Compound	Space group	Case	Theory	Remark	Result	observed
Y8C5	C2/m	-	r2SCAN	-	mass density 4.71 g cm⁻³; atomisation energy per atom 5.84 eV per atom	-
Li11Nb12O36	P1	(01-4) face	r2SCAN	perhaps lowered by a distortion	specific surface energy 0.87 J/m²	-
ZrMnAs	Pnma	(112) face	r2SCAN+rVV10	-	specific surface energy 1.73 J/m²	-
RbNa2CrO4	I-42m	-	r2SCAN+U	-	net magnetization 0.00 μB/atom	-
Zr2GeTe	P63/mmc	no spin	r2SCAN	-	volume 22.7 Å3/atom	-
Ag4Zn3Al2	P-1	interstitial Se	r2SCAN	-	V(host + one Se atom) − V(host) 38.7 Å3; change in the cell's net magnetic moment due to a single selenium interstitial 0.00 μB	-
ZnAu2F8	P21/c	-	r2SCAN+rVV10	-	net magnetization 0.00 μB/atom	-
TbNiGe3	Cmmm	-	r2SCAN	-	mass density 8.09 g cm⁻³; signed distance to the hull of all other phases (positive above) -11 meV per atom; N(E_F) 0.25 per eV per atom	-
Hg2Cd	I4/mmm	-	r2SCAN	-	particle elongation (Gibbs–Wulff construction) 1.28; flatness of the minimum-surface-energy crystal shape 1; proportion of the equilibrium particle surface occupied by the dominant facet type 54 %; surface energy weighted by Wulff facet area fractions 0.34 J/m²; energy of formation for a particle 5 nanometres in size 0.074 eV per atom; equilibrium crystal shape (ECS) sphericity Ψ 0.91	-
Tb3GaS2	Immm	(103) face	r2SCAN	-	specific surface energy 0.86 J/m²	-
B8 AlP	-	-	the RPA on two polymorphs (on r2SCAN's orbitals)	-	energy above the other polymorph in the random phase approximation 313 meV per atom	-
marcasite-type RuSb2	Pnnm	-	HSE06	-	theoretical minimum direct band gap 0.90 eV; theoretical SOC-corrected band gap 0.52 eV	smallest direct gap = 0.79 eV (orthorhombic marcasite-type, single crystal, along c, infrared reflectivity), band gap = 0.29 eV (orthorhombic marcasite-type, single crystal, electrical resistivity)
K2S2	P-62m	-	HSE06	-	theoretical minimum direct band gap 2.95 eV	-
fluorite-type PtSn2	-	-	LDA	-	rigidity modulus 29 GPa; Young's modulus (Y) 80 GPa	-
layered LiNbO2	-	-	G0W0 with spin-orbit coupling	-	theoretical VBM–CBM gap 2.39 eV	-
La2Pt3GaSi4	Ibam	(211) face	r2SCAN	-	work function Φ 3.76 eV	-